Formula & Symmetry & Case & Functional & Atomic volume [Å3/atom] & measured \\
\hline
wurtzite BP & P63mc & +1% biaxial strain in the (0001) plane & GFN1-xTB (tight binding) & 12.2 & unstrained BP (F-43m): volume 11.68 Å³/atom (diffraction) \\
Ti3ZrO8 & Cmmm & - & SevenNet-l3i5 (machine-learned potential) & 9.9 & - \\
Sr$_{2}$HfSnO$_{6}$ & P4/m, no. 83 & +1% (001) biaxial strain & MACE-MPA-0+D3(BJ) (machine-learned potential) & 13.8 & - \\
ReO3-type ScF$_{3}$ & - & - & DFT (r2SCAN) & 16.5 & volume 16.15 Å³/atom (300 K, diffraction) \\
fcc Rh & - & - & PET-MAD-S 1.6 (machine-learned potential) & 13.8 & volume 13.75 Å³/atom (diffraction) \\
InAlAsSb & Pm, no. 6 & - & WC & 29.0 & - \\
TiSn & P6$_{3}$/mmc, no. 194 & - & PET-OMAD-S (machine-learned potential) & 24.2 & - \\
Cd & Fm-3m & - & DFT (PBE) & 23.0 & Cd (P63/mmc): volume 21.59 Å³/atom (diffraction) \\